{"compound": "NaTlF4", "space_group": "R-3m", "method": "PBEsol", "V/N [Å3/atom]": 14}
{"compound": "α-Zr", "method": "r²SCAN", "V/N [Å3/atom]": 24, "measured": "volume = 23.28 Å³/atom (diffraction)"}
{"compound": "orthorhombic tridymite (SiO2)", "space_group": "C2221, no. 20", "system": "uniaxially strained by -1.5% along [010]", "method": "PBEsol", "V/N [Å3/atom]": 15, "measured": "unstrained SiO2 (C2221): volume = 15.08 Å³/atom (diffraction)"}
{"compound": "tetragonal TiCaO3 perovskite", "method": "PBE", "V/N [Å3/atom]": 11, "measured": "volume = 11.76 Å³/atom (298 K, diffraction)"}
{"compound": "cubic nickel oxide NiO2", "space_group": "Fd-3m, no. 227", "system": "-1% isotropic strain within the (001) plane", "method": "MACE-MPA-0 (machine-learned potential)", "V/N [Å3/atom]": 10}
{"compound": "WMoSe4", "space_group": "Pmmn", "system": "-0.5% biaxial strain in the (010) plane", "method": "PBE+D3(BJ)", "V/N [Å3/atom]": 20}
{"compound": "monoclinic tantalum niobium oxide TaNbO5", "space_group": "P21/m, no. 11", "system": "+0.8% isotropic strain within the (001) plane", "method": "PET-MAD-S 1.6 (machine-learned potential)", "V/N [Å3/atom]": 14}
{"compound": "tetragonal scandium copper zirconium oxide ScCuZr2O6", "space_group": "I-42m, no. 121", "method": "SevenNet-l3i5 (machine-learned potential)", "V/N [Å3/atom]": 13}
{"compound": "monoclinic Ni-Al compound Ni3Al4", "space_group": "C2/m, no. 12", "system": "uniaxially strained by -1.6% along [100]", "method": "EAM (force field)", "V/N [Å3/atom]": 14}
{"compound": "trigonal cadmium mercury zinc sulfide CdHgZn2S4", "space_group": "P3m1, no. 156", "system": "-1.2% isotropic strain within the (0001) plane", "method": "PBEsol", "V/N [Å3/atom]": 22}
{"compound": "Li2MgPb", "space_group": "P63/mmc", "system": "+1.2% biaxial strain in the (10-10) plane", "method": "PBEsol", "V/N [Å3/atom]": 23, "measured": "unstrained Li2MgPb (Fm-3m): volume = 19.49 Å³/atom (diffraction)"}
{"compound": "monoclinic MgH4ZnO4", "space_group": "P2/m, no. 10", "system": "+1.2% isotropic strain within the (100) plane", "method": "PBE+D4", "V/N [Å3/atom]": 8}
{"compound": "tetragonal SnZrSrPbO6", "space_group": "P4/mmm, no. 123", "method": "MACE-MPA-0 (machine-learned potential)", "V/N [Å3/atom]": 14}
{"compound": "orthorhombic Nb-V compound NbV", "space_group": "Cmmm, no. 65", "system": "-2.4% isotropic strain within the (010) plane", "method": "PBEsol", "V/N [Å3/atom]": 15}
{"compound": "monoclinic Sn2Ge5Si", "space_group": "Pm, no. 6", "system": "uniaxially strained by +3% along [100]", "method": "PET-OMAD-S (machine-learned potential)", "V/N [Å3/atom]": 25}
{"compound": "monoclinic Si3Ge8C", "space_group": "Pm, no. 6", "method": "LDA", "V/N [Å3/atom]": 19}